Simulation summary

At the GGA-PBEsol level, quartz (SiO$_2$) [P3$_2$21] (-1% (0001) biaxial strain) (remark: without LO-TO splitting) shows a highest phonon wavenumber at q = 0 (without LO–TO splitting) of 1138 cm⁻¹. Experiment gives unstrained SiO2 (P3221) a highest zone-centre phonon of 1157 cm⁻¹ (1.5 K, infrared reflectivity fit). At the PET-MAD-S 1.6 (machine-learned potential) level, rhombohedral Hf$_5$C$_2$N$_3$ [R$\bar{3}$m] (remark: without LO-TO splitting) shows a highest phonon wavenumber at q = 0 (without LO–TO splitting) of 604 cm⁻¹. At the rev-vdW-DF2 level, monoclinic ZrSnS$_2$Se$_2$ [P2/m] (remark: without LO-TO splitting) shows a highest phonon wavenumber at q = 0 (without LO–TO splitting) of 297 cm⁻¹. According to MACE-MPA-0 (machine-learned potential), cubic K$_3$SbO$_4$ [I$\bar{4}$3m] (remark: without LO-TO splitting) has a highest phonon wavenumber at q = 0 (without LO–TO splitting) of 690 cm⁻¹. At the AM05 level, CuPt-type In$_{0.5}$Ga$_{0.5}$P (remark: without LO-TO splitting) shows a highest phonon wavenumber at q = 0 (without LO–TO splitting) of 351 cm⁻¹. Measurements on In0.5Ga0.5P (alloy, F-43m) find a highest zone-centre phonon of 372 cm⁻¹ (infrared transmission). At the PET-MAD-S 1.6+D3(BJ) (machine-learned potential) level, orthorhombic GaLiAsCl [I2$_1$2$_1$2$_1$] (+1% (010) biaxial strain) (remark: without LO-TO splitting) shows a highest phonon wavenumber at q = 0 (without LO–TO splitting) of 342 cm⁻¹. According to PET-OMAD-S (machine-learned potential), InGaN2 [P3m1] (remark: without LO-TO splitting) has a highest phonon wavenumber at q = 0 (without LO–TO splitting) of 640 cm⁻¹. At the GGA-PBEsol level, tetragonal Al$_2$CuNi [P4/mmm] (+1% (100) biaxial strain) (remark: without LO-TO splitting) shows a highest phonon wavenumber at q = 0 (without LO–TO splitting) of 347 cm⁻¹.